DFT results

When ScCN2H(CN2) [Cm, no. 8] is calculated with r2SCAN meta-GGA (remark: without LO-TO splitting), the ω_max(Γ) is 2916 1/cm.
We ran r2SCAN meta-GGA on mercuric molybdate [Pmn2_1, no. 31] and found that its mean atomic volume is 15.8 Å3/atom. In experiments on HgMoO4 (C2/c), the volume is 13.58 Å³/atom (diffraction).